{"formula": "Pt2Pd5", "sg": "C2/m", "case": "+2% biaxial strain in the (001) plane", "xc": "r2SCAN", "lattice parameter a [Å]": 8.940, "cell length b [Å]": 3.999, "unit-cell edge length c [Å]": 6.002, "ρ [g/cm3]": 14.37, "avg. NN distance rNN [Å]": 2.731, "d_min(Pd–first shell) [Å]": 2.719}
{"formula": "BeSe2", "sg": "Pnnm", "case": "at 6 GPa", "xc": "HSE06", "lattice parameter a [Å]": 4.777, "cell length b [Å]": 5.763, "unit-cell edge length c [Å]": 3.560, "ρ [g/cm3]": 5.657, "avg. NN distance rNN [Å]": 2.350, "d_min(Se–first shell) [Å]": 2.338}
{"formula": "C6H4S4", "sg": "P-1", "case": "at 4.5 GPa", "expt.": "C6H4S4 (P-1): a = 8.31, b = 12.78, c = 7.958 Å (100 K, X-ray diffraction, on the paper's own axes)", "xc": "HSE06+D3", "lattice parameter a [Å]": 7.191, "cell length b [Å]": 8.043, "unit-cell edge length c [Å]": 11.97, "ρ [g/cm3]": 2.056, "avg. NN distance rNN [Å]": 1.299, "d_min(S–first shell) [Å]": 1.717}
{"formula": "MnTiF6 (manganese hexafluorotitanate)", "sg": "Fm-3m", "expt.": "MnTiF6 (VF3 type, R-3c): density = 3.09 g/cm³ (powder, X-ray density)", "xc": "PBEsol", "lattice parameter a [Å]": 7.904, "ρ [g/cm3]": 2.917, "avg. NN distance rNN [Å]": 1.901}